Task: estimate the GFN1-xTB (tight binding) result for trigonal PbSi$_{4}$C$_{5}$ in P3m1.
Answer: electron band mass 0.85 m0

Task: estimate the r2SCAN+rVV10 result for a free-standing 2D crystal of Hf$_{2}$N$_{2}$ClBr (remark: doubtful).
Answer: E$_{vac}$ − E$_{CBM}$ 4.13 eV

Task: estimate the DFT (r2SCAN) result for RbLaOSe in Pmm2.
Answer: mean atomic volume 32.2 A^3/atom

Q: What does DFT (PBEsol) give for orthorhombic PdPtSi$_{2}$ in Pmn2$_{1}$ (+1.2% uniaxial strain along [100])?
A: The calculated energy band gap is 0.00 eV.

Task: estimate the DFT (r2SCAN) result for C54 titanium disilicide.
Answer: mean atomic volume 14.0 A^3/atom
Measurements on it find a volume of 14.14 Å³/atom (diffraction).

Q: What does CHGNet 0.3.0 (machine-learned potential) give for rhombohedral ordered Ta$_{0.25}$Nb$_{0.75}$Co$_{2}$ in R3m (-3% biaxial strain in the (0001) plane)?
A: The mean atomic volume is 12.5 A^3/atom.

Q: What does MACE-MPA-0 (machine-learned potential) give for rhombohedral ordered Ta$_{1.5}$Nb$_{1.5}$Pb in R32?
A: The B$_{0}$ is 154 GPa.

Q: What does PET-OMat-S (machine-learned potential) give for L12 Cu3Ag in Pm-3m (+1% biaxial strain in the (001) plane)?
A: The strain-induced change in total energy is 0.708 meV/atom and the mean in-plane stress σ$_{∥}$ (positive = tensile) is 0.823 GPa.

Q: What does DFT (PBEsol) give for orthorhombic NiPtCoRu in Pmmm (remark: not the ground state)?
A: The mass per unit volume is 13.90 g/cm3, the average nearest-neighbor distance is 2.559 Å, the a-axis length is 3.541 Å, the unit cell dimension b is 3.694 Å, the unit-cell parameter c is 3.778 Å and the average distance from the Ru site to its 12 nearest neighbors is 2.596 Å.

Task: estimate the revPBE result for Cu6InSn in Pmm2.
Answer: calculated energy band gap 0.00 eV

Task: estimate the DFT (PBEsol) result for trigonal HfSi$_{3}$C$_{4}$ in P3m1.
Answer: mass per unit volume 5.546 g/cm3, average nearest-neighbor distance 1.919 Å, a-axis length 3.188 Å, unit-cell parameter c 10.57 Å and average distance from the Hf site to its 4 nearest neighbors 2.097 Å

Q: What does DFT (LDA) give for TaHfS2Se2 in P3m1, no. 156 (remark: doubtful: it includes the strain energy of another functional's geometry)?
A: The ΔE$_{f}$ is -1.20 eV atom⁻¹.

Task: estimate the WC result for potarite (PdHg) in P4/mmm.
Answer: calculated energy band gap 0.00 eV

Task: estimate the DFT (LDA) result for Cr5Te8 in P-3m1 (at 2 GPa).
Answer: average DOS within approximately ±0.4 eV of the Fermi level 0.460 states/eV per atom, spin polarization near the Fermi level 64.15 % and maximum site-projected spin moment 3.381 Bohr magnetons

Q: What does DFT (PBEsol) give for tetragonal VTaO$_{5}$ in I4mm (at 5 GPa)?
A: The a-axis length is 5.069 Å, the unit-cell parameter c is 8.934 Å, the mass per unit volume is 4.513 g/cm3, the average nearest-neighbor distance is 1.778 Å, the smallest first-neighbour distance of vanadium is 1.728 Å and the maximum distance from V to its first-shell neighbors is 1.783 Å.

Q: What does DFT (r2SCAN) give for ThCr2Si2-type Pd$_{2}$BaAs$_{2}$ (on the lattice of BaNi2As2)?
A: The total density of states (TDOS) at E$_{F}$ is 0.811 states/eV per atom.

Task: estimate the DFT (r2SCAN) result for alpha-gallium nitride (-2% biaxial strain in the (0001) plane).
Answer: strain-induced change in total energy 13.36 meV/atom and mean in-plane stress σ$_{∥}$ (positive = tensile) -9.705 GPa

Task: estimate the PBE+U result for Ba2EuGe2 in P43212.
Answer: a-axis length 6.294 Å and unit-cell parameter c 16.76 Å

Task: estimate the DFT (r2SCAN) result for hexagonal cobalt(II) selenide in P6$_{3}$/mmc (remark: without LO-TO splitting).
Answer: highest phonon wavenumber at q = 0 (without LO–TO splitting) 215 cm^-1

Q: What does DFT (PBE) give for Ti2Mn2CdGe7 in I-4m2?
A: The calculated E$_{g}$ sampled on the k-grid (possibly larger than the full-zone gap, set to 0 when less than 0.1 eV) is 0.00 eV.

Task: estimate the PBE0@PBE result for Na2CO3 in C2/m (+2.4% biaxial strain in the (001) plane, other dimensions held).
Answer: calculated energy band gap 6.26 eV

Q: What does PBE+U give for hexagonal NiLi$_{8}$O$_{5}$F in P6$_{3}$?
A: The a-axis length is 5.539 Å and the unit-cell parameter c is 10.87 Å.

Q: What does DFT (PBEsol) give for tetragonal Ti$_{2}$ZrBa$_{3}$O$_{9}$ in P4mm (+1% biaxial strain in the (001) plane)?
A: The a-axis length is 4.092 Å, the unit-cell parameter c is 12.02 Å, the mass per unit volume is 6.130 g/cm3, the average nearest-neighbor distance is 2.162 Å, the smallest first-neighbour distance of oxygen is 1.916 Å and the maximum distance from O to its first-shell neighbors is 2.116 Å.

Task: estimate the GFN1-xTB (tight binding) result for CSi3 in P-4m2 (+4.5% shear strain between [100] and [001]).
Answer: calculated energy band gap 0.00 eV

Task: estimate the rVV10 result for tetragonal Ga$_{2}$InP$_{3}$ in I$\bar{4}$m2 (-2.4% uniaxial strain along [100]).
Answer: electron band mass 0.09 m0

Task: estimate the vdW-DF-C09 result for W3Re in R-3m.
Answer: average DOS within approximately ±0.2 eV of the Fermi level 0.706 states/eV per atom and average v$_{F}$ 6.652 10⁵ m/s

Q: What does PET-OMat-S (machine-learned potential) give for a sheet of Hf2TiSe6 (+2% uniaxial strain in its plane, at right angles to a shortest lattice vector)?
A: The strain-induced change in total energy is 2.865 meV/atom and the σ$_{2D}$ (uniaxial, tensile positive) is 1.154 N/m.

Q: What does SevenNet-l3i5 (machine-learned potential) give for rhombohedral Zr$_{4}$GeO$_{10}$ in R$\bar{3}$m?
A: The B$_{0}$ is 228 GPa.

Q: What does PBE+D3(BJ) give for monoclinic aluminum chloride in C2/m (-0.75% biaxial strain in the (001) plane)?
A: The maximum distance from Cl to its first-shell neighbors is 2.325 Å and the perpendicular strain ε$_{⊥}$ along the (001) normal is 0.204 %.

Q: What does DFT (PBE) give for rhombohedral Al$_{2}$Ga$_{3}$PAs$_{4}$ in R3m (-2% uniaxial strain along [0001])?
A: The strain-induced change in total energy is 3.807 meV/atom and the uniaxial stress (+ tensile, − compressive) is -2.587 GPa.

Q: What does DFT (r2SCAN) give for γ′-trinickel aluminide in Pm$\bar{3}$m (remark: doubtful: it includes the strain energy of another functional's geometry)?
A: The ΔE$_{f}$ is -0.42 eV atom⁻¹.
Measurements on it find a formation enthalpy of -160 kJ/mol, or -0.42 eV per atom (give or take 0.017, at room temperature, by solution calorimetry).

Q: What does PET-OMat-S (machine-learned potential) give for ScTaO4 in P21/c (-2.4% biaxial strain in the (001) plane)?
A: The strain-induced change in total energy is 12.79 meV/atom and the mean in-plane stress σ$_{∥}$ (positive = tensile) is -7.048 GPa.